{"formula": "Cs2PdF6", "sg": "P-3m1", "xc": "DFT (PBEsol)", "volume [Å³/atom]": 18, "expt.": "Cs2PdF6 (Fm-3m): volume = 20.25 Å³/atom (diffraction)"}